AlNdO3 (space group R-3c, #167) by BLYP -> volume 11.2 Å³/atom; vs experimental value: volume 10.69 Å³/atom (diffraction)
Li2SO4·H2O (space group P21, #4) by rVV10 -> volume 10.2 Å³/atom; vs experimental value: volume 10.33 Å³/atom (diffraction)
AuSe (space group C2/m, #12) by DFT-PBEsol -> volume 22.2 Å³/atom; vs experimental value: volume 23.02 Å³/atom (diffraction)
Heusler Mn2VGa (space group Fm-3m) by PBE+D3 -> volume 11.9 Å³/atom; vs experimental value: volume 14.15 Å³/atom (diffraction)
demicheleite-(I) (BiSI) by DFT (r2SCAN) -> volume 32.8 Å³/atom; vs experimental value: volume 29.62 Å³/atom (diffraction)
Ti2Sm2O5S2 (space group I4/mmm, #139) by SCAN -> volume 15.2 Å³/atom; vs experimental value: volume 15.22 Å³/atom (diffraction)
Tl2Hg3Se4 (space group C2/c) by AM05 -> volume 28.8 Å³/atom; vs experimental value: volume 27.26 Å³/atom (293 K, diffraction)
fluorite-type PbF2 by PBEsol, at 300 K with vibrations, on the crystal relaxed again in that -> volume 17.6 Å³/atom; vs experimental value: volume 17.46 Å³/atom (diffraction)